Simulation summary

B2 RuAl (Pm-3m), -0.8% biaxial strain in the (110) plane by LAK => cell volume per atom 13.4 A^3/atom [measured: unstrained RuAl (Pm-3m): volume 13.39 Å³/atom (diffraction)]
Ti3TaNb2GeSi2 (Cm) by PBEsol => cell volume per atom 15.7 A^3/atom
Sc3FeGa3Ge2 (P-62m), -2% biaxial strain in the (10-10) plane by SevenNet-l3i5 (machine-learned potential) => cell volume per atom 16.9 A^3/atom
PuCd3 (Pm-3m) by PET-OMat-S (machine-learned potential) (remark: not the ground state) => cell volume per atom 25.9 A^3/atom
Ba2Ag4InSi3 (P-4m2) by PBEsol => cell volume per atom 22.2 A^3/atom
LaFeSi (P4/nmm) by MACE-MPA-0 (machine-learned potential) => cell volume per atom 19.5 A^3/atom
Mn3Co4Al (Cmmm), +2.25% biaxial strain in the (001) plane by PBEsol => cell volume per atom 11.4 A^3/atom
Zr3TiAs4 (P3m1), at 7.5 GPa by r2SCAN => cell volume per atom 18.7 A^3/atom